First-principles data

trippkeite copper(II) metaarsenite | revPBE+D3 | formation enthalpy: -0.84 eV per atom
tetragonal Tl6SI4 (#128) | r2SCAN+D4 | formation enthalpy: -0.68 eV per atom; vs measured: formation enthalpy -595 kJ/mol (at 298 K, by electromotive force measurements)
Pd2ZrSn (Fm-3m) | HSEsol | formation enthalpy: -0.94 eV per atom
witherite (barium carbonate) (#62) | vdW-DF3-opt2 | formation enthalpy: -2.43 eV per atom; vs measured: formation enthalpy -1216.3 kJ/mol (witherite, 298 K)